Calculated properties

When Cd3Se4TeZn2 (Imm2, No. 44) is calculated with evGW0@PBEsol, the computed smallest direct gap is 1.200 eV.

We ran GGA-PBEsol on Ba2NbO6Sc (Amm2, No. 38) (-3% biaxial strain in the (010) plane) and found that its longest Ba–X distance (X = first-shell neighbor) is 2.975 angstrom and its out-of-plane strain normal to (010) is 1.912 %.

We ran AM05 on GaMn2Mo (Fm-3m, No. 225) and found that its formation energy per atom is -0.1 eV/atom.

When C4H12Br6O4Ta2 (P-1, No. 2) is calculated with HSE06+D3, the mean atomic volume is 15 Å3/atom. In experiments on it, the volume is 14.38 Å³/atom (100 K, diffraction).

When GaInS3 (P61, No. 169) (at 3 GPa) is calculated with HSE06 hybrid DFT, the computed energy band gap is 3.4 eV. In experiments on GaInS3 (P61) at ambient pressure, the band gap is 2.73 eV (imaging spectroscopic ellipsometry).

We ran HSE06 hybrid DFT on CdCuNaS2 (P3m1, No. 156) and found that its computed smallest direct gap is 1.226 eV.

When CdHg2Te3 (P-3m1, No. 164) is calculated with HSE06 hybrid DFT (remark: doubtful: it includes the strain energy of another functional's geometry), the formation energy per atom is -0.2 eV/atom.

When CaO4Te (I41/a, No. 88) is calculated with GW (G0W0 from PBE), the computed energy band gap is 4.2 eV.